Relaxed structures from a DFT study of Cu on Ti's site in TiO2 (I41/amd)

They can include metastable forms and reference structures, such as a clean host or a free molecule. Learned potentials proposed many of the starting structures, and made any amorphous part.

A periodic cell (1 Cu, 48 O and 23 Ti atoms, charge +1), relaxed in DD-RSH-CAM with forces of up to 0.18 eV/Å left:
72
Lattice="0 0 9.58 -7.5551 7.5551 0 -9.4438 -1.8888 4.79" pbc="T T T"
Ti -3.771 2.827 1.216
Ti -7.546 6.293 1.256
O -5.676 2.796 1.65
O -9.396 6.653 1.604
O -7.589 2.838 3.17
O -3.878 2.823 3.245
O -11.318 6.641 3.154
O -7.543 6.593 3.181
Ti -5.643 -0.965 3.589
Ti -5.753 2.819 3.621
Ti -9.486 2.955 3.612
Ti -9.439 6.669 3.582
O -9.442 4.778 3.939
O -5.73 0.918 4.04
O -1.867 0.986 3.999
O -13.198 4.715 4.031
O -5.698 4.705 4.03
O -9.417 0.086 4.795
O -9.454 2.929 5.457
O -9.479 6.62 5.513
O -5.677 -0.96 5.56
O -13.257 2.829 5.572
O -5.708 2.822 5.578
Ti -5.68 0.918 5.985
Ti -1.943 0.948 5.954
Ti -13.218 4.711 5.988
Ti -9.466 4.729 5.966
Ti -5.645 4.695 5.992
O -3.794 0.937 6.399
Cu -9.455 1.133 6.375
O -15.134 4.732 6.406
O -11.334 4.73 6.418
O -7.559 4.75 6.444
O -7.495 0.939 6.582
O -11.409 0.99 6.584
O -1.878 0.827 7.887
O -9.44 4.71 7.948
O -5.566 0.931 8.025
O -13.223 4.697 7.951
O -5.686 4.7 7.984
O -9.448 0.995 8.349
Ti -7.557 4.626 8.347
Ti -7.333 0.902 8.417
Ti -3.69 0.942 8.404
Ti -11.555 0.981 8.448
Ti -15.1 4.695 8.38
Ti -11.33 4.73 8.388
O -7.529 -0.961 8.788
O -11.333 2.832 8.828
O -7.565 2.797 8.808
O -3.705 2.83 8.829
O -11.309 6.595 8.813
O -7.546 6.656 8.986
O -3.733 0.942 10.346
O -15.069 4.696 10.333
O -11.441 0.948 10.424
O -7.463 0.894 10.412
O -7.567 4.602 10.392
O -11.308 4.719 10.354
Ti -7.481 -1.012 10.753
Ti -7.567 2.678 10.832
Ti -11.326 2.819 10.804
Ti -11.304 6.594 10.767
O -9.428 -0.996 11.075
O -5.621 -0.967 11.184
O -13.246 2.835 11.226
O -9.459 2.771 11.184
O -7.518 -1.071 12.676
O -11.35 2.888 12.75
Ti -9.412 -1.081 12.939
O -9.471 0.87 13.194
Ti -13.225 2.826 13.19

A periodic cell (1 Cu, 48 O and 23 Ti atoms, net moment 1 μB), relaxed in DD-RSH-CAM:
72
Lattice="0 0 9.58 -7.5551 7.5551 0 -9.4438 -1.8888 4.79" pbc="T T T"
Ti -3.77 2.831 1.162
Ti -7.559 6.631 1.204
O -5.682 2.843 1.628
O -9.451 6.595 1.627
O -7.579 2.837 3.165
O -3.835 2.833 3.186
O -11.33 6.62 3.167
O -7.556 6.612 3.161
Ti -5.664 -0.951 3.589
Ti -9.467 2.829 3.633
Ti -5.741 2.848 3.592
Ti -9.445 6.603 3.594
O -9.441 0.943 4.045
O -5.683 0.947 4.019
O -1.857 0.962 3.999
O -13.217 4.721 4.014
O -9.45 4.721 4.02
O -5.684 4.729 4.018
O -5.66 -0.949 5.55
O -9.439 6.625 5.544
O -9.443 -0.971 5.573
O -13.235 2.838 5.55
O -5.671 2.844 5.553
O -9.451 2.86 5.573
Cu -9.445 0.945 5.958
Ti -5.674 0.945 5.952
Ti -1.874 0.946 5.98
Ti -13.22 4.721 5.985
Ti -9.438 4.703 5.994
Ti -5.667 4.731 5.987
O -3.763 0.939 6.419
O -15.105 4.716 6.419
O -11.338 4.735 6.419
O -7.549 4.746 6.417
O -11.383 0.946 6.451
O -7.505 0.946 6.452
O -9.444 0.943 8
O -5.608 0.937 7.978
O -1.864 0.933 7.955
O -13.22 4.717 7.96
O -9.441 4.712 7.952
O -5.668 4.704 7.956
Ti -11.507 0.944 8.375
Ti -7.38 0.943 8.376
Ti -3.704 0.93 8.382
Ti -15.113 4.724 8.377
Ti -11.329 4.719 8.377
Ti -7.554 4.729 8.385
O -7.579 -0.929 8.79
O -11.302 2.815 8.791
O -7.579 2.814 8.789
O -3.754 2.829 8.809
O -11.306 6.601 8.809
O -7.541 6.609 8.81
O -3.78 0.934 10.343
O -15.109 4.737 10.34
O -11.341 4.708 10.339
O -7.566 4.707 10.334
O -11.384 0.945 10.352
O -7.511 0.944 10.352
Ti -7.566 -0.933 10.78
Ti -11.32 2.819 10.78
Ti -7.569 2.831 10.769
Ti -11.331 6.6 10.776
O -5.664 -0.953 11.205
O -9.437 -0.911 11.207
O -13.225 2.849 11.205
O -9.452 2.807 11.206
O -7.548 -0.952 12.743
O -11.338 2.831 12.743
Ti -9.42 -0.941 13.213
Ti -13.224 2.839 13.167

A periodic cell (1 Cu, 48 O and 23 Ti atoms, charge -1, net moment 2 μB), relaxed in DD-RSH-CAM with forces of up to 0.16 eV/Å left:
72
Lattice="0 0 9.58 -7.5551 7.5551 0 -9.4438 -1.8888 4.79" pbc="T T T"
Ti -3.75 2.828 1.198
Ti -7.561 6.64 1.197
O -5.672 2.836 1.629
O -9.454 6.607 1.628
O -7.552 2.836 3.166
O -3.783 2.833 3.169
O -11.336 6.607 3.165
O -7.554 6.617 3.161
Ti -5.673 -0.944 3.592
Ti -9.439 2.812 3.635
Ti -5.663 2.839 3.585
Ti -9.448 6.606 3.601
O -9.442 0.943 4.024
O -5.67 0.944 4.022
O -1.896 0.942 4.018
O -13.218 4.72 4.018
O -9.442 4.728 4.014
O -5.665 4.725 4.019
O -9.446 -0.974 5.567
O -5.668 -0.948 5.555
O -13.227 2.839 5.555
O -5.661 2.842 5.558
O -9.447 2.862 5.568
O -9.444 6.615 5.557
Cu -9.446 0.946 5.988
Ti -5.696 0.949 5.987
Ti -1.887 0.947 5.987
Ti -13.222 4.722 5.986
Ti -9.438 4.694 5.986
Ti -5.664 4.723 5.987
O -11.362 0.941 6.41
O -3.774 0.947 6.421
O -7.527 0.951 6.41
O -15.107 4.718 6.422
O -11.339 4.732 6.422
O -7.549 4.734 6.418
O -9.443 0.942 7.952
O -5.658 0.937 7.959
O -1.889 0.935 7.956
O -13.219 4.717 7.957
O -9.441 4.707 7.95
O -5.66 4.715 7.956
Ti -11.312 0.937 8.343
Ti -7.572 0.949 8.344
Ti -3.779 0.936 8.375
Ti -15.109 4.73 8.385
Ti -11.331 4.712 8.385
Ti -7.548 4.725 8.391
O -7.548 -0.948 8.808
O -11.332 2.834 8.809
O -7.542 2.832 8.808
O -3.767 2.83 8.813
O -11.325 6.604 8.808
O -7.551 6.602 8.804
O -11.331 0.946 10.346
O -7.564 0.944 10.346
O -3.791 0.938 10.348
O -15.113 4.725 10.348
O -11.337 4.721 10.348
O -7.561 4.718 10.346
Ti -7.572 -0.928 10.777
Ti -11.316 2.817 10.777
Ti -7.558 2.831 10.775
Ti -11.336 6.609 10.775
O -9.444 -0.936 11.211
O -5.67 -0.941 11.208
O -13.221 2.837 11.207
O -9.446 2.831 11.211
O -7.552 -0.951 12.745
O -11.333 2.832 12.745
Ti -9.446 -0.926 13.214
Ti -13.212 2.831 13.171

A periodic cell (1 Cu, 48 O and 23 Ti atoms, charge -2, net moment 1 μB), relaxed in DD-RSH-CAM with forces of up to 0.12 eV/Å left:
72
Lattice="0 0 9.58 -7.5551 7.5551 0 -9.4438 -1.8888 4.79" pbc="T T T"
Ti -3.732 2.832 1.233
Ti -7.558 6.656 1.161
O -5.669 2.838 1.633
O -9.444 6.618 1.619
O -3.814 2.827 3.193
O -7.561 2.853 3.156
O -11.332 6.618 3.166
O -7.55 6.643 3.159
Ti -5.666 -0.939 3.589
Ti -9.438 2.774 3.58
Ti -5.658 2.825 3.583
Ti -9.435 6.602 3.602
O -9.443 0.943 3.731
O -5.697 0.938 4.027
O -1.911 0.951 4.03
O -13.219 4.721 4.024
O -5.673 4.721 4.02
O -9.437 4.758 3.992
O -9.441 -0.993 5.49
O -9.449 2.88 5.49
O -5.671 -0.949 5.562
O -13.223 2.837 5.563
O -5.675 2.834 5.566
O -9.451 6.615 5.551
Cu -9.445 0.945 5.992
Ti -5.711 0.948 6.023
Ti -1.902 0.933 5.989
Ti -13.222 4.722 5.988
Ti -9.442 4.677 5.951
Ti -5.668 4.721 5.987
O -3.774 0.942 6.423
O -15.105 4.725 6.413
O -11.337 4.725 6.412
O -7.554 4.721 6.409
O -11.378 0.947 6.484
O -7.509 0.944 6.485
O -1.884 0.919 7.945
O -9.45 4.681 7.948
O -5.63 0.946 7.983
O -13.221 4.719 7.952
O -5.667 4.707 7.955
O -9.443 0.943 8.245
Ti -11.276 0.937 8.394
Ti -7.609 0.948 8.394
Ti -3.785 0.949 8.375
Ti -15.117 4.722 8.385
Ti -11.325 4.718 8.384
Ti -7.563 4.728 8.388
O -7.525 -0.958 8.82
O -11.357 2.846 8.82
O -7.529 2.827 8.821
O -3.739 2.839 8.818
O -11.319 6.611 8.811
O -7.558 6.573 8.782
O -15.107 4.71 10.345
O -11.342 4.733 10.345
O -7.551 4.717 10.341
O -7.53 0.937 10.396
O -3.776 0.942 10.355
O -11.362 0.951 10.395
Ti -7.569 -0.929 10.778
Ti -11.321 2.821 10.778
Ti -7.544 2.848 10.778
Ti -11.33 6.612 10.78
O -9.437 -0.969 11.159
O -5.655 -0.947 11.209
O -13.233 2.841 11.209
O -9.45 2.861 11.159
O -7.542 -0.974 12.736
O -11.346 2.857 12.735
Ti -9.448 -0.892 13.16
Ti -13.22 2.825 13.17

A periodic cell (1 Cu, 48 O and 23 Ti atoms, charge -3), relaxed in DD-RSH-CAM with forces of up to 0.13 eV/Å left:
72
Lattice="0 0 9.58 -7.5551 7.5551 0 -9.4438 -1.8888 4.79" pbc="T T T"
Ti -7.556 6.638 1.141
Ti -3.752 2.833 1.253
O -5.693 2.838 1.649
O -9.447 6.608 1.606
O -3.859 2.837 3.233
O -7.581 2.866 3.159
O -11.34 6.639 3.162
O -7.545 6.654 3.154
Ti -5.669 -0.933 3.593
Ti -9.442 2.764 3.595
Ti -5.672 2.82 3.602
Ti -9.429 6.616 3.583
O -9.444 0.943 3.669
O -5.708 0.934 4.032
O -1.922 0.97 4.025
O -13.218 4.721 4.021
O -5.693 4.729 4.023
O -9.448 4.803 3.953
O -9.432 -1.068 5.452
O -9.454 2.956 5.451
O -9.451 6.638 5.536
O -5.653 -0.954 5.563
O -13.24 2.842 5.564
O -5.668 2.837 5.579
Ti -9.444 4.696 5.93
Cu -9.447 0.947 5.993
Ti -5.692 0.945 6.043
Ti -1.891 0.945 5.988
Ti -13.222 4.722 5.987
Ti -5.669 4.721 5.987
O -3.751 0.941 6.438
O -15.101 4.709 6.412
O -11.341 4.739 6.411
O -7.552 4.732 6.397
O -7.431 0.931 6.524
O -11.457 0.954 6.524
O -1.863 0.909 7.949
O -9.453 4.672 7.943
O -5.585 0.94 8.022
O -13.221 4.719 7.953
O -5.659 4.686 7.952
O -9.443 0.944 8.308
Ti -11.266 0.941 8.38
Ti -7.618 0.944 8.379
Ti -3.771 0.952 8.394
Ti -15.122 4.726 8.381
Ti -11.319 4.715 8.381
Ti -7.567 4.713 8.371
O -7.549 6.529 8.744
O -7.515 -0.96 8.819
O -11.367 2.849 8.819
O -7.52 2.808 8.815
O -3.73 2.842 8.823
O -11.298 6.603 8.813
O -15.097 4.709 10.344
O -11.351 4.734 10.345
O -7.551 4.695 10.327
O -7.513 0.929 10.408
O -3.785 0.94 10.368
O -11.376 0.96 10.408
Ti -7.571 -0.926 10.778
Ti -11.318 2.818 10.778
Ti -7.556 2.836 10.777
Ti -11.33 6.613 10.779
O -9.429 -0.985 11.146
O -9.459 2.874 11.147
O -5.654 -0.957 11.21
O -13.234 2.85 11.21
O -7.54 -0.984 12.736
O -11.348 2.866 12.736
Ti -9.444 -0.883 13.175
Ti -13.218 2.818 13.174

A periodic cell (1 Cu, 48 O and 23 Ti atoms, charge +1, net moment 2 μB), relaxed in DD-RSH-CAM with forces of up to 0.12 eV/Å left:
72
Lattice="0 0 9.58 -7.5551 7.5551 0 -9.4438 -1.8888 4.79" pbc="T T T"
Ti -3.725 2.838 1.254
Ti -7.535 6.276 1.293
O -9.388 6.689 1.602
O -5.671 2.779 1.661
O -7.588 2.783 3.179
O -3.82 2.805 3.223
O -11.326 6.644 3.151
O -7.539 6.594 3.191
Ti -9.454 3.114 3.542
Ti -5.643 -0.954 3.611
Ti -5.655 2.793 3.609
Ti -9.449 6.736 3.571
O -9.429 4.848 3.9
O -5.722 0.912 4.048
O -1.941 0.974 4.027
O -13.191 4.716 4.035
O -5.692 4.686 4.028
O -9.396 0.173 4.686
O -9.446 2.982 5.388
O -9.506 6.616 5.53
O -5.694 -0.958 5.574
O -13.262 2.828 5.579
O -5.682 2.812 5.589
Ti -5.74 0.929 6.035
Ti -2.01 0.956 5.982
Ti -13.216 4.713 5.988
Ti -5.634 4.669 5.998
Ti -9.467 4.769 5.995
O -3.808 0.949 6.419
Cu -9.453 1.357 6.397
O -15.138 4.729 6.407
O -11.335 4.732 6.424
O -11.37 1.037 6.535
O -7.536 0.986 6.535
O -7.553 4.739 6.457
O -1.871 0.857 7.908
O -13.222 4.684 7.95
O -9.442 4.696 7.944
O -5.628 0.915 8.013
O -5.672 4.697 7.987
O -9.447 0.898 8.266
Ti -7.587 0.867 8.417
Ti -11.338 0.978 8.436
Ti -3.814 0.955 8.411
Ti -7.538 4.582 8.356
Ti -15.085 4.673 8.396
Ti -11.34 4.727 8.403
O -7.489 -0.999 8.81
O -11.36 2.844 8.847
O -7.531 2.797 8.836
O -3.715 2.831 8.831
O -11.32 6.599 8.819
O -7.549 6.592 8.968
O -15.041 4.667 10.344
O -11.359 0.939 10.427
O -7.542 0.868 10.415
O -3.75 0.948 10.359
O -7.556 4.595 10.432
O -11.303 4.731 10.366
Ti -7.445 -1.034 10.751
Ti -7.533 2.661 10.849
Ti -11.325 2.826 10.799
Ti -11.3 6.614 10.767
O -9.432 -1.135 11.067
O -5.627 -0.964 11.196
O -13.23 2.812 11.235
O -9.453 2.825 11.176
O -7.545 -1.045 12.695
O -11.327 2.865 12.758
Ti -9.444 -1.245 12.857
O -9.489 0.834 13.172
Ti -13.213 2.814 13.198

A periodic cell (1 Cu, 48 O and 23 Ti atoms, charge +3, net moment 2 μB), relaxed in DD-RSH-CAM with forces of up to 0.16 eV/Å left:
72
Lattice="0 0 9.58 -7.5551 7.5551 0 -9.4438 -1.8888 4.79" pbc="T T T"
Ti -3.956 2.858 1.139
Ti -7.526 6.346 1.253
O -5.723 2.822 1.596
O -9.416 6.654 1.58
O -3.854 2.836 3.139
O -7.537 6.595 3.138
O -11.329 6.71 3.134
O -7.624 2.784 3.151
Ti -9.473 3.204 3.508
Ti -9.442 6.784 3.504
Ti -5.637 -0.932 3.579
Ti -5.756 2.829 3.61
O -9.473 4.905 3.866
O -5.718 0.943 4.023
O -1.867 1.039 3.963
O -13.202 4.731 3.999
O -5.698 4.709 3.991
O -9.455 -0.15 4.898
O -9.436 3.011 5.327
O -5.692 -0.934 5.541
O -5.65 2.841 5.535
O -9.463 6.67 5.498
O -13.21 2.834 5.552
O -9.419 -0.927 5.926
Ti -5.682 0.95 5.965
Ti -1.949 0.96 5.956
Ti -13.21 4.743 5.958
Ti -5.653 4.721 5.967
Ti -9.46 4.825 5.968
O -3.77 0.946 6.402
O -11.336 1.185 6.413
Cu -9.355 1.503 6.401
O -15.108 4.676 6.377
O -7.55 4.749 6.398
O -11.328 4.777 6.381
O -7.475 1.052 6.544
O -1.824 0.968 7.889
O -13.205 4.723 7.928
O -9.443 4.692 7.885
O -5.674 4.674 7.946
O -5.56 0.901 8.015
O -9.491 0.934 8.26
Ti -7.542 4.583 8.312
Ti -7.323 0.876 8.396
Ti -3.687 0.973 8.38
Ti -15.08 4.686 8.353
Ti -11.331 4.779 8.351
Ti -11.563 1.028 8.533
O -7.517 -0.969 8.767
O -7.599 2.764 8.785
O -3.784 2.847 8.788
O -11.318 2.859 8.78
O -7.549 6.506 8.823
O -11.26 6.633 8.796
O -3.703 0.988 10.343
O -15.07 4.7 10.312
O -11.327 4.749 10.329
O -7.504 0.894 10.378
O -11.472 0.983 10.381
O -7.579 4.622 10.35
Ti -7.469 -0.992 10.715
Ti -11.316 6.637 10.749
Ti -7.634 2.705 10.767
Ti -11.364 2.906 10.779
O -9.426 -1.038 11.076
O -9.476 2.829 11.139
O -5.636 -0.947 11.174
O -13.228 2.887 11.204
O -7.558 -0.989 12.688
O -11.319 2.841 12.728
Ti -9.391 -1.312 12.88
Ti -13.223 2.854 13.157

A periodic cell (1 Cu, 48 O and 23 Ti atoms, charge +2, net moment 3 μB), relaxed in DD-RSH-CAM:
72
Lattice="0 0 9.58 -7.5551 7.5551 0 -9.4438 -1.8888 4.79" pbc="T T T"
Ti -3.759 2.841 1.222
Ti -7.538 6.268 1.288
O -9.385 6.683 1.604
O -5.688 2.786 1.661
O -7.609 2.784 3.186
O -3.879 2.809 3.244
O -7.54 6.586 3.188
O -11.313 6.662 3.157
Ti -5.626 -0.964 3.606
Ti -5.756 2.804 3.621
Ti -9.484 3.097 3.572
Ti -9.435 6.732 3.579
O -9.445 4.837 3.924
O -1.872 1.001 4.011
O -13.19 4.714 4.03
O -5.709 4.687 4.029
O -5.738 0.913 4.052
O -9.426 0.162 4.737
O -9.452 2.962 5.415
O -9.497 6.632 5.524
O -5.68 -0.958 5.571
O -13.272 2.831 5.579
O -5.7 2.815 5.588
Ti -5.712 0.922 5.995
Ti -1.987 0.962 5.971
Ti -13.217 4.715 5.99
Ti -5.643 4.679 6.001
Ti -9.469 4.768 5.992
O -3.796 0.941 6.418
Cu -9.458 1.319 6.443
O -15.141 4.734 6.407
O -11.336 4.736 6.425
O -7.557 4.753 6.452
O -11.394 1.03 6.58
O -7.521 0.958 6.576
O -1.853 0.874 7.911
O -9.442 4.693 7.947
O -5.572 0.917 8.03
O -13.222 4.687 7.953
O -5.682 4.678 7.989
O -9.45 0.942 8.335
Ti -7.34 0.875 8.431
Ti -3.702 0.949 8.421
Ti -7.554 4.591 8.35
Ti -15.09 4.669 8.391
Ti -11.336 4.734 8.398
Ti -11.561 0.997 8.455
O -7.517 -0.982 8.8
O -11.335 2.836 8.838
O -7.576 2.771 8.822
O -3.703 2.829 8.84
O -11.294 6.601 8.819
O -7.546 6.587 8.96
O -15.043 4.676 10.339
O -11.416 0.947 10.428
O -7.493 0.869 10.416
O -3.735 0.947 10.358
O -7.565 4.585 10.411
O -11.305 4.726 10.365
Ti -7.444 -1.034 10.748
Ti -7.56 2.663 10.835
Ti -11.329 2.834 10.808
Ti -11.292 6.608 10.77
O -9.424 -1.113 11.075
O -5.621 -0.974 11.2
O -13.237 2.829 11.238
O -9.462 2.801 11.188
O -7.537 -1.052 12.702
O -11.334 2.86 12.765
Ti -9.402 -1.239 12.871
O -9.458 0.822 13.218
Ti -13.226 2.825 13.196

A periodic cell (48 O and 24 Ti atoms), relaxed in DD-RSH-CAM with forces of up to 0.18 eV/Å left:
72
Lattice="0 0 9.58 -7.5551 7.5551 0 -9.4438 -1.8888 4.79" pbc="T T T"
Ti -3.778 2.819 1.193
Ti -7.554 6.584 1.189
O -5.662 2.826 1.622
O -9.443 6.6 1.62
O -7.555 2.809 3.156
O -3.774 2.817 3.157
O -11.33 6.588 3.158
O -7.554 6.597 3.158
Ti -5.662 -0.958 3.588
Ti -9.441 2.823 3.594
Ti -5.658 2.821 3.588
Ti -9.441 6.592 3.589
O -9.437 0.921 4.019
O -5.66 0.931 4.016
O -1.888 0.929 4.018
O -13.213 4.706 4.017
O -9.438 4.708 4.022
O -5.657 4.707 4.018
O -9.447 2.823 5.542
O -9.442 -0.964 5.551
O -5.674 -0.959 5.553
O -13.218 2.819 5.556
O -5.669 2.819 5.556
O -9.441 6.596 5.551
Ti -9.445 0.905 5.981
Ti -5.665 0.928 5.981
Ti -1.891 0.925 5.989
Ti -13.219 4.705 5.985
Ti -9.443 4.697 5.989
Ti -5.657 4.703 5.986
O -11.327 0.929 6.414
O -7.558 0.931 6.411
O -3.778 0.933 6.409
O -15.108 4.71 6.412
O -11.329 4.711 6.409
O -7.554 4.707 6.416
O -5.663 0.927 7.944
O -13.218 4.703 7.947
O -5.661 4.707 7.949
O -9.441 0.918 7.952
O -1.89 0.928 7.952
O -9.444 4.701 7.954
Ti -11.328 0.924 8.383
Ti -7.551 0.932 8.377
Ti -3.777 0.929 8.384
Ti -15.109 4.711 8.376
Ti -11.329 4.706 8.379
Ti -7.554 4.71 8.373
O -7.547 -0.959 8.804
O -11.323 2.82 8.808
O -7.547 2.822 8.806
O -3.773 2.82 8.807
O -11.326 6.598 8.808
O -7.549 6.599 8.801
O -11.331 0.929 10.345
O -7.56 0.935 10.342
O -3.777 0.932 10.344
O -15.116 4.708 10.343
O -11.335 4.709 10.345
O -7.556 4.715 10.344
Ti -7.553 -0.965 10.773
Ti -11.319 2.815 10.772
Ti -7.557 2.815 10.774
Ti -11.328 6.593 10.772
O -5.668 -0.954 11.202
O -9.441 -0.948 11.207
O -13.218 2.824 11.202
O -9.443 2.826 11.192
O -7.551 -0.965 12.741
O -11.327 2.81 12.742
Ti -9.442 -0.953 13.166
Ti -13.217 2.819 13.166

A periodic cell (1 Cu, 48 O and 23 Ti atoms, charge +3, net moment 4 μB), relaxed in HSE06 with forces of up to 0.16 eV/Å left:
72
Lattice="0 0 9.58 -7.5551 7.5551 0 -9.4438 -1.8888 4.79" pbc="T T T"
Ti -3.938 2.856 1.148
Ti -7.523 6.358 1.245
O -5.714 2.829 1.584
O -9.415 6.658 1.572
O -3.841 2.823 3.149
O -7.535 6.585 3.145
O -11.326 6.711 3.146
O -7.617 2.749 3.161
Ti -9.469 3.171 3.526
Ti -9.435 6.782 3.504
Ti -5.637 -0.93 3.575
Ti -5.748 2.828 3.605
O -1.835 1.038 3.95
O -9.467 4.88 3.856
O -5.715 0.944 4.017
O -13.196 4.734 3.99
O -5.696 4.704 3.981
O -9.453 -0.123 4.897
O -9.423 2.975 5.352
O -5.708 -0.934 5.55
O -5.648 2.84 5.545
O -9.463 6.662 5.502
O -13.183 2.833 5.571
O -9.432 -0.921 5.925
Ti -5.703 0.95 5.966
Ti -1.958 0.959 5.954
Ti -13.205 4.745 5.962
Ti -5.65 4.721 5.969
Ti -9.458 4.81 5.962
O -3.781 0.94 6.388
O -11.319 1.213 6.409
Cu -9.412 1.477 6.449
O -15.104 4.683 6.364
O -7.549 4.746 6.387
O -11.325 4.776 6.373
O -7.518 1.072 6.521
O -1.828 0.992 7.893
O -13.205 4.726 7.94
O -9.441 4.697 7.889
O -5.583 0.899 8.014
O -5.67 4.674 7.957
O -9.499 0.947 8.237
Ti -7.539 4.58 8.313
Ti -7.355 0.877 8.383
Ti -3.692 0.979 8.375
Ti -15.08 4.685 8.35
Ti -11.329 4.783 8.353
Ti -11.547 1.036 8.533
O -7.548 -0.969 8.75
O -7.61 2.767 8.777
O -3.791 2.847 8.782
O -11.309 2.868 8.779
O -7.555 6.509 8.806
O -11.257 6.637 8.785
O -15.069 4.701 10.32
O -11.321 4.756 10.344
O -7.51 0.896 10.377
O -11.47 0.985 10.39
O -3.68 0.991 10.35
O -7.578 4.625 10.361
Ti -7.467 -0.989 10.71
Ti -11.31 6.643 10.749
Ti -7.632 2.703 10.771
Ti -11.357 2.909 10.789
O -9.426 -1.034 11.061
O -9.473 2.816 11.14
O -5.633 -0.939 11.162
O -13.226 2.894 11.202
O -7.561 -0.97 12.695
O -11.315 2.803 12.745
Ti -9.394 -1.301 12.876
Ti -13.217 2.855 13.161

A periodic cell (1 Cu, 48 O and 23 Ti atoms, charge +2, net moment 3 μB), relaxed in HSE06 with forces of up to 0.25 eV/Å left:
72
Lattice="0 0 9.58 -7.5551 7.5551 0 -9.4438 -1.8888 4.79" pbc="T T T"
Ti -3.764 2.845 1.221
Ti -7.538 6.289 1.278
O -5.682 2.79 1.65
O -9.382 6.716 1.594
O -7.6 2.764 3.199
O -7.54 6.585 3.197
O -11.312 6.662 3.168
O -3.861 2.8 3.252
Ti -5.62 -0.964 3.602
Ti -5.746 2.811 3.618
Ti -9.482 3.072 3.586
Ti -9.428 6.731 3.576
O -9.455 0.813 3.67
O -9.441 4.816 3.916
O -5.736 0.915 4.045
O -1.854 0.997 4.002
O -13.183 4.718 4.019
O -5.708 4.69 4.018
O -9.444 0.15 4.785
O -9.447 2.921 5.442
O -9.499 6.62 5.533
O -5.683 -0.954 5.577
O -13.283 2.834 5.588
O -5.698 2.815 5.596
Ti -5.713 0.925 5.99
Ti -1.989 0.959 5.969
Ti -13.22 4.718 5.991
Ti -5.638 4.678 6
Ti -9.471 4.755 6
O -3.802 0.938 6.404
O -11.338 4.726 6.414
O -15.14 4.771 6.394
O -7.542 0.968 6.549
Cu -9.46 1.301 6.485
O -7.556 4.752 6.45
O -11.377 1.042 6.557
O -1.863 0.881 7.918
O -5.59 0.923 8.036
O -13.222 4.684 7.962
O -9.444 4.703 7.956
O -5.68 4.683 8.001
O -9.451 0.934 8.277
Ti -7.369 0.879 8.414
Ti -11.531 0.998 8.442
Ti -3.712 0.95 8.424
Ti -7.55 4.599 8.357
Ti -15.092 4.674 8.383
Ti -11.338 4.734 8.401
O -7.529 -0.979 8.785
O -11.321 2.839 8.832
O -7.584 2.78 8.819
O -3.706 2.833 8.834
O -11.302 6.603 8.81
O -7.552 6.587 8.946
O -15.044 4.673 10.344
O -11.407 0.946 10.438
O -7.504 0.869 10.421
O -3.738 0.954 10.365
O -7.566 4.594 10.435
O -11.297 4.732 10.377
Ti -7.447 -1.035 10.74
Ti -7.564 2.658 10.839
Ti -11.318 2.825 10.809
Ti -11.288 6.606 10.772
O -9.423 -1.109 11.057
O -5.619 -0.967 11.189
O -13.234 2.833 11.229
O -9.459 2.788 11.186
O -7.538 -1.042 12.712
O -11.335 2.838 12.779
Ti -9.401 -1.236 12.861
Ti -13.227 2.831 13.195

A periodic cell (1 Cu, 48 O and 23 Ti atoms, charge +3, net moment 2 μB), relaxed in DD-RSH-CAM with forces of up to 0.18 eV/Å left:
72
Lattice="0 0 9.58 -7.5551 7.5551 0 -9.4438 -1.8888 4.79" pbc="T T T"
Ti -3.791 2.883 1.197
Ti -7.535 6.236 1.273
O -5.69 2.802 1.62
O -9.395 6.674 1.564
O -7.543 6.585 3.144
O -11.328 6.712 3.124
O -7.639 2.74 3.152
O -3.893 2.833 3.205
Ti -9.492 3.207 3.484
Ti -9.445 6.799 3.516
Ti -5.625 -0.926 3.576
Ti -5.773 2.817 3.584
O -9.46 4.91 3.847
O -5.73 0.939 4.025
O -1.883 1.048 3.965
O -5.729 4.699 3.984
O -13.213 4.75 3.984
O -9.441 -0.136 5.005
O -9.45 3.019 5.308
O -5.711 -0.927 5.538
O -5.679 2.831 5.546
O -13.266 2.857 5.533
O -9.514 6.668 5.48
Ti -1.994 1.036 5.916
Ti -13.221 4.744 5.944
Ti -9.486 4.855 5.941
O -9.363 -0.8 5.971
Ti -5.7 0.961 5.975
Ti -5.64 4.701 5.96
O -3.767 0.96 6.404
O -15.14 4.701 6.363
O -11.342 4.771 6.367
O -7.559 4.77 6.399
O -7.509 1.053 6.547
O -11.377 1.123 6.555
Cu -9.445 1.72 6.575
O -1.767 1.036 7.887
O -13.218 4.712 7.911
O -9.451 4.679 7.87
O -5.681 4.663 7.939
O -5.55 0.925 8.006
O -9.44 0.968 8.345
Ti -7.544 4.568 8.289
Ti -15.08 4.666 8.345
Ti -7.323 0.878 8.386
Ti -11.577 1.038 8.387
Ti -3.681 0.992 8.403
Ti -11.339 4.766 8.352
O -7.506 -0.975 8.751
O -7.597 2.758 8.783
O -11.333 2.866 8.799
O -3.717 2.857 8.808
O -11.24 6.637 8.778
O -7.563 6.511 8.872
O -3.71 0.981 10.328
O -15.019 4.683 10.3
O -11.32 4.762 10.319
O -7.494 0.868 10.374
O -11.418 0.983 10.397
O -7.566 4.564 10.376
Ti -7.423 -1.016 10.682
Ti -11.291 6.628 10.73
Ti -7.581 2.656 10.8
Ti -11.351 2.865 10.76
O -9.425 -1.201 10.972
O -9.469 2.817 11.139
O -5.634 -0.958 11.178
O -13.23 2.854 11.2
Ti -9.407 -1.39 12.722
O -7.616 -0.938 12.673
O -11.324 2.855 12.731
Ti -13.22 2.846 13.158
